First-principles data

| Crystal | Symmetry | Method | Result | measured |
|---|---|---|---|---|
| Mn2Au3Al | P4mm | PET-OMat-S (machine-learned potential) | elastic tensor component C44 44.44 GPa; Poisson's ratio (Hill) 0.408 | - |
| rutile SnO2 | - | rigid-ion Morse (force field) | elastic tensor component C44 125.5 GPa; Poisson's ratio (Hill) 0.269; longitudinal acoustic velocity (polycrystalline average) 7.277 km/s; v_t (polycrystal) 4.091 km/s; Debye temperature from elastic constants 592.5 K | C44 = 103.1 GPa (cassiterite (rutile structure), 298 K), Poisson's ratio = 0.294 (rutile, 298 K, Hill average from single-crystal constants, ultrasonic pulse), longitudinal speed of sound = 6.91 km/s (rutile, polycrystal), transverse speed of sound = 3.84 km/s (rutile), Debye temperature = 555 K (single crystal, from elastic constants, from ultrasonic elastic constants) |
| Hf2Cr2AlC3 | P63/mmc | MACE-MPA-0 (machine-learned potential) | elastic tensor component C44 147.6 GPa; Poisson's ratio (Hill) 0.221; longitudinal acoustic velocity (polycrystalline average) 6.173 km/s; v_t (polycrystal) 3.693 km/s; Debye temperature from elastic constants 532.2 K | - |
| MgHg3Te4 | P-4m2 | PET-OMat-S (machine-learned potential) | elastic tensor component C44 19.33 GPa; Poisson's ratio (Hill) 0.315; longitudinal acoustic velocity (polycrystalline average) 2.810 km/s; v_t (polycrystal) 1.461 km/s; Debye temperature from elastic constants 146.9 K | - |
| rock-salt ZnTe | - | DFT (PBEsol) | elastic tensor component C44 18.15 GPa; Poisson's ratio (Hill) 0.339; longitudinal acoustic velocity (polycrystalline average) 3.690 km/s; v_t (polycrystal) 1.823 km/s; Debye temperature from elastic constants 215.7 K | ZnTe (F-43m): Poisson's ratio = 0.31, longitudinal speed of sound = 3.8 km/s (298 K), Debye temperature = 223 K |
| LaIrSbO6 | P312 | MACE-MPA-0 (machine-learned potential) | elastic tensor component C44 47.89 GPa; Poisson's ratio (Hill) 0.350; longitudinal acoustic velocity (polycrystalline average) 5.124 km/s; v_t (polycrystal) 2.459 km/s; Debye temperature from elastic constants 340.1 K | - |
| Mg4RuAg3 | P4/mmm | PET-OMat-S (machine-learned potential) | elastic tensor component C44 47.48 GPa; Poisson's ratio (Hill) 0.312 | - |
| Nb7Ru | I4/mmm | PET-OMat-S (machine-learned potential) | elastic tensor component C44 26.97 GPa; Poisson's ratio (Hill) 0.404; longitudinal acoustic velocity (polycrystalline average) 5.220 km/s; v_t (polycrystal) 2.098 km/s; Debye temperature from elastic constants 271.7 K | - |